Computed values

DFT (r2SCAN) run on GaTi3C in Pm-3m finished: mean atomic volume = 14.2 Å³ per atom
r²SCAN+rVV10 run on Zn2SeS in P-4m2 finished: mean atomic volume = 20.8 Å³ per atom
DFT (r2SCAN) run on T2-phase Nb5GeB2 finished: mean atomic volume = 14.4 Å³ per atom
r²SCAN+rVV10 run on AlZnCuTe3 in Cm finished: mean atomic volume = 27.4 Å³ per atom
DFT (r2SCAN) run on Cu13Mn3 in Im-3m finished: mean atomic volume = 12.1 Å³ per atom
DFT (r2SCAN) run on Cd3CaO4 in Cmmm finished: mean atomic volume = 13.2 Å³ per atom
DFT (r2SCAN) run on Ti6BN3 in P21/m finished: mean atomic volume = 11.4 Å³ per atom
DFT (r2SCAN) run on PtPd4Mg in Cmmm finished: mean atomic volume = 15.1 Å³ per atom
DFT (r2SCAN) run on bct Sn in I4/mmm finished: mean atomic volume = 27.3 Å³ per atom [observed: volume = 29.51 Å³/atom (diffraction)]
DFT (r2SCAN) run on Ni2Gd2O5 in C2/c finished: mean atomic volume = 11.8 Å³ per atom
DFT (r2SCAN) run on GdCN2F in Cmcm finished: mean atomic volume = 12.1 Å³ per atom
DFT (r2SCAN) run on FeTi3 in Immm finished: mean atomic volume = 15.1 Å³ per atom
DFT (r2SCAN) run on Si3As2O9 in P63/m finished: mean atomic volume = 13.6 Å³ per atom
r²SCAN+rVV10 run on Cr2ZnTe4 in Fd-3m finished: mean atomic volume = 26.1 Å³ per atom
r²SCAN+rVV10 run on Ba2Ag2Se3 in C2/m finished: mean atomic volume = 27.8 Å³ per atom
DFT (r2SCAN) run on TiSe2O6 in P21/c finished: mean atomic volume = 16.1 Å³ per atom [observed: volume = 13.75 Å³/atom (diffraction)]
DFT (r2SCAN) run on Ca in Im-3m finished: mean atomic volume = 43.2 Å³ per atom [observed: Ca (Fm-3m): volume = 43.34 Å³/atom (diffraction)]
DFT (r2SCAN) run on GaZnAg in P3m1 finished: mean atomic volume = 16.2 Å³ per atom
DFT (r2SCAN) run on Y2Ru2O7 in Fd-3m finished: mean atomic volume = 11.9 Å³ per atom
hybrid DFT (HSE06) run on Sc2GeS in R-3m finished: mean atomic volume = 19.4 Å³ per atom
HSEsol run on BeCd3Te4 in P-43m finished: mean atomic volume = 30.5 Å³ per atom
r²SCAN+rVV10 run on BiSn2Ga in I-42d finished: mean atomic volume = 33.3 Å³ per atom
r²SCAN+rVV10 run on MgO finished: mean atomic volume = 9.2 Å³ per atom [observed: volume = 9.44 Å³/atom (diffraction)]
DFT (r2SCAN) run on Ho2Tm2Ir3 in R-3m finished: mean atomic volume = 21.5 Å³ per atom